Within r²SCAN+rVV10, CoTaTe2 in P21/c is found to have a volume of 22.8 Å³/atom. Experiment gives it a volume of 22.21 Å³/atom (298 K, diffraction).

Cs<sub>3</sub>CuSe<sub>2</sub> in R-3c was studied in PBE, where its volume equals 44.6 Å³/atom.

Within r²SCAN+U, NiMnCr<sub>2</sub>O<sub>6</sub> in R3 is found to have a volume of 9.6 Å³/atom.

Mg<sub>3</sub>Pd<sub>4</sub>Au<sub>3</sub>Sn<sub>2</sub> in P-3m1 was studied in r²SCAN, where its volume equals 17.0 Å³/atom.